Calculated properties

NiAs-type SnCu by PW91 -> density of states N(E) averaged over approximately EF ± 0.2 eV 0.339 states/eV per atom, mean magnitude of the group velocity on the Fermi surface 11.71 10⁵ m/s
BaAl2Si2 in I4/mmm by DFT-LDA -> average volume per atom 20.9 Å³ per atom; vs expt.: BaAl2Si2 (Pnma): volume = 23.17 Å³/atom (90 K, diffraction)